- FeGaI6 [Cm], at 2 GPa: GW (G0W0 from r2SCAN) calculated energy band gap 2.28 eV
- trigonal NaLi2AcP2 [P-3m1, #164]: HSE06+BSE median optical transition energy 4.000 eV
- tetragonal HfTiSi [P4/nmm, #129]: HISS calculated energy band gap 0.00 eV
- RhPdAs [P4/nmm], +0.8% uniaxial strain along [100]: PBEsol electronic density of states near the Fermi level (within about 0.2 eV) 0.148 states/eV per atom, energy difference ΔE with respect to the unstrained lattice 0.414 meV atom⁻¹, uniaxial stress σ (positive in tension) 1.111 GPa
- triclinic AlPS2Se2 [P1, #1]: PBEsol Voigt–Reuss–Hill shear modulus 14.70 GPa, E_VRH 36.22 GPa, Poisson's ratio νH in the Hill approximation 0.232, polycrystalline longitudinal sound velocity 3.594 km/s, shear sound speed (polycrystalline) 2.123 km/s
- hexagonal lanthanum oxide, -1% biaxial strain in the (11-20) plane: PBE0@PBE calculated direct band gap 6.526 eV [expt.: La2O3 (C-form, Ia-3): optical gap 5.6 eV (film, onset of strong absorption, UV absorption edge)]
- tetragonal ScNbMnFe [P4_2/mmc, #131]: AM05 electronic density of states near the Fermi level (within about 0.2 eV) 0.957 states/eV per atom, spin polarization around the Fermi energy -38.39 %, maximum atom-resolved spin moment 0.396 Bohr magnetons
- orthorhombic Co2Ni2AlSn [Pmc2_1, #26], on the lattice of Co2Ni2SnSi: PBEsol avg. NN distance rNN 2.420 Å, mean distance between the aluminum site and the 10 closest atoms 2.497 Å
- tetragonal diiron boride (Fe2B) [I4/mcm, #140], -1.2% biaxial strain in the (001) plane: PBEsol perpendicular strain ε⊥ along the (001) normal 0.794 %
- Ta4CrC4 [I4/m]: r2SCAN (remark: doubtful: a missing or small moment may come from starting with too little spin, or none) electronic density of states near the Fermi level (within about 0.2 eV) 0.323 states/eV per atom
- orthorhombic PbMg2ZnTe4 [Pmm2, #25]: GLLB-SC CBM effective mass 0.55 m₀
- monoclinic L-histidine (C6H9N3O2): rVV10 V/N 8.7 Å3/atom [expt.: volume 9.02 Å³/atom (295 K, diffraction)]